Simulation summary

According to rMS-RPBEl, HfZrTi2Ge2 (P4mm, tetragonal) (1 + 1 superlattice) (remark: doubtful: it includes the strain energy of another functional's geometry) has a formation energy of -0.75 eV/atom.
At the LDA level, A15 Mo3Al (Pm-3n, cubic) (remark: doubtful: it includes the strain energy of another functional's geometry) shows a formation energy of -0.24 eV/atom.
According to SevenNet-0 (machine-learned potential), TaNbMo8 (P4/n) (2 + 2 superlattice) has a formation energy of -0.13 eV/atom.
At the r2SCAN level, Rb2CuAuC4 (P4/mmm) (2 + 2 superlattice) shows a formation energy of 0.12 eV/atom.
At the MACE-MPA-0 (machine-learned potential) level, hexagonal Ti3Sn shows a formation energy of -0.31 eV/atom.
At the HSE06 level, Pt2Al3 (P-3m1, trigonal) shows a formation energy of -1.17 eV/atom. As measured, Pt2Al3 (P-3m1) has a formation enthalpy of -475 kJ/mol (quoted from the de Boer and Pretorius compilations).
According to SevenNet-0 (machine-learned potential), WIr5 (Cmmm, orthorhombic) has a formation energy of -0.20 eV/atom.
At the HSE06 level, RbCN (R3m, rhombohedral) shows a formation energy of -0.28 eV/atom. Experiment gives RbCN (Fm-3m) a formation enthalpy of -117 kJ/mol (298.15 K).
At the PBEsol level, Sc2GaS (P63/mmc) shows a formation energy of -1.28 eV/atom.
According to MACE-MPA-0 (machine-learned potential), L12 TiIr3 (Pm-3m, cubic) has a formation energy of -0.72 eV/atom.
According to SCAN, Ca2ZnCdP2 (Cm, monoclinic) (1 + 1 superlattice) has a formation energy of -0.85 eV/atom.
At the PBEsol level, LaYCo2Bi4 (P4/nmm, tetragonal) (2 + 2 superlattice) shows a formation energy of -0.44 eV/atom.
At the RPA@r2SCAN level, Fe3AlGe2 (P4/mmm, tetragonal) shows a formation energy of -0.06 eV/atom.
At the rMS-RPBEl level, Ag5Pd5Sn2 (Pmmm, orthorhombic) (1 + 1 superlattice) (remark: doubtful: it includes the strain energy of another functional's geometry) shows a formation energy of -0.23 eV/atom.
At the r2SCAN+SOC level, TaPt3 (P-6m2) shows a formation energy of -0.34 eV/atom.
At the SevenNet-l3i5 (machine-learned potential) level, Zn2VSe2S2 (P-4) (2 + 2 superlattice) shows a formation energy of -0.64 eV/atom.
According to r2SCAN, NdMnGe (P4/nmm, tetragonal) (remark: not the ground state; doubtful) has a formation energy of -0.56 eV/atom.
According to PBEsol, CuF2 (copper difluoride) (P42/mnm, tetragonal) (remark: doubtful: it relaxed to a cell whose proportions differ from the given one's by over 8%) has a formation energy of -1.50 eV/atom. In the lab, CuF2 (P21/c) shows a formation enthalpy of -539 kJ/mol (298 K).
According to PET-OMAD-S (machine-learned potential), Sr2CdSi (Amm2, orthorhombic) has a formation energy of -0.34 eV/atom.
At the PET-OMat-S (machine-learned potential) level, Hf2ZrScNb4 (Cmm2, orthorhombic) (2 + 2 superlattice) shows a formation energy of 0.10 eV/atom.
At the SevenNet-0 (machine-learned potential) level, U2SbAsSe2 (P21/m) (2 + 2 superlattice) shows a formation energy of -0.92 eV/atom.
According to r2SCAN+rVV10, Pb3SnSeSTe2 (Cm) (1 + 1 superlattice) (remark: doubtful: it includes the strain energy of another functional's geometry) has a formation energy of -0.52 eV/atom.
According to SevenNet-0 (machine-learned potential), ZnRuPt3 (P2/c, monoclinic) (2 + 2 superlattice) has a formation energy of -0.07 eV/atom.
According to HSE06, Si2Ge2N4SO (Cm) (1 + 1 superlattice) (remark: doubtful: two programs disagree under PBEsol) has a formation energy of -0.85 eV/atom.